{"compound": "CdBe2Se3", "space_group": "Cc", "method": "HSE06", "volume per atom [Å3/atom]": 20}
{"compound": "calcite-type ScBO3", "space_group": "R-3c", "method": "r2SCAN", "volume per atom [Å3/atom]": 10, "lab value": "volume 9.93 Å³/atom (diffraction)"}
{"compound": "NbFeB", "space_group": "P-62m", "method": "r2SCAN", "volume per atom [Å3/atom]": 11, "lab value": "volume 11.22 Å³/atom (diffraction)"}
{"compound": "K2TlGdI6", "space_group": "R3", "method": "r²SCAN+rVV10", "volume per atom [Å3/atom]": 46}
{"compound": "CoIn8", "space_group": "P-62m", "method": "r2SCAN", "volume per atom [Å3/atom]": 23}
{"compound": "PdTe5", "space_group": "P2/m", "method": "r²SCAN+rVV10", "volume per atom [Å3/atom]": 29}
{"compound": "SbTeCl", "space_group": "P3m1", "method": "r2SCAN", "volume per atom [Å3/atom]": 33}
{"compound": "NaErTi2O6", "space_group": "Pmn2_1", "method": "r²SCANh", "volume per atom [Å3/atom]": 11}
{"compound": "MgTiIn2", "space_group": "P4/mmm", "method": "PBEsol", "volume per atom [Å3/atom]": 20}
{"compound": "MgIr2", "space_group": "P63/mmc", "method": "r2SCAN", "volume per atom [Å3/atom]": 16, "lab value": "volume 16.17 Å³/atom (diffraction)"}
{"compound": "Sr2GeO4", "space_group": "P2_1/c", "method": "r²SCAN+rVV10", "volume per atom [Å3/atom]": 15}
{"compound": "Sn3GeO5", "space_group": "P2_1", "method": "r²SCANh", "volume per atom [Å3/atom]": 16}
{"compound": "Li2Ba2In", "space_group": "C2/c", "method": "r2SCAN", "volume per atom [Å3/atom]": 35}
{"compound": "Y4MnTe7", "space_group": "Cm", "method": "r2SCAN", "volume per atom [Å3/atom]": 31}
{"compound": "TiOBr", "space_group": "Pmmn", "method": "r²SCAN+D4", "volume per atom [Å3/atom]": 19, "lab value": "volume 18.77 Å³/atom (diffraction)"}
{"compound": "PbPdBr6", "space_group": "C2/c", "method": "r2SCAN", "volume per atom [Å3/atom]": 31}
{"compound": "Cs2HgBr4", "space_group": "P2_1/c", "method": "r2SCAN", "volume per atom [Å3/atom]": 41, "lab value": "volume 40.00 Å³/atom (213 K, diffraction)"}
{"compound": "Li2PdGe", "space_group": "F-43m", "method": "r²SCAN+rVV10", "volume per atom [Å3/atom]": 14}
{"compound": "Ti2Sn3O10", "space_group": "P2_1", "method": "r2SCAN", "volume per atom [Å3/atom]": 11}
{"compound": "Cs2GeS3", "space_group": "C2/m", "method": "r²SCAN+rVV10", "volume per atom [Å3/atom]": 33}
{"compound": "TaW8", "space_group": "I4/mmm", "method": "vdW-DF-cx", "volume per atom [Å3/atom]": 16}
{"compound": "antifluorite Li2Te", "space_group": "Fm-3m", "method": "r²SCAN+rVV10", "volume per atom [Å3/atom]": 23, "lab value": "volume 22.93 Å³/atom (diffraction)"}
{"compound": "Bi14WO24", "space_group": "P1", "method": "r²SCANh", "volume per atom [Å3/atom]": 17}
{"compound": "orthorhombic BiNbO4", "method": "HSE06+D3", "volume per atom [Å3/atom]": 13, "lab value": "volume 13.83 Å³/atom (diffraction)"}
{"compound": "Y7Rh3", "space_group": "P63mc", "method": "r2SCAN", "volume per atom [Å3/atom]": 26}
{"compound": "chalcopyrite-type ZnSiP2", "method": "r2SCAN", "volume per atom [Å3/atom]": 19}
{"compound": "MgAl2SiN4", "space_group": "Pmn2_1", "method": "r2SCAN", "volume per atom [Å3/atom]": 10}
{"compound": "Nb3Se4", "space_group": "P6_3/m", "method": "LDA", "volume per atom [Å3/atom]": 21, "lab value": "volume 21.48 Å³/atom (diffraction)"}
{"compound": "VMo3", "space_group": "Fm-3m", "method": "r2SCAN", "volume per atom [Å3/atom]": 15}
{"compound": "zinc blende CoN", "method": "PBEsol", "volume per atom [Å3/atom]": 9}
{"compound": "Na2ZnSiO4", "space_group": "Pc", "method": "r²SCAN+rVV10", "volume per atom [Å3/atom]": 12, "lab value": "volume 12.51 Å³/atom (diffraction)"}
{"compound": "Ta3Nb2B6", "space_group": "Cmmm", "method": "r2SCAN", "volume per atom [Å3/atom]": 11}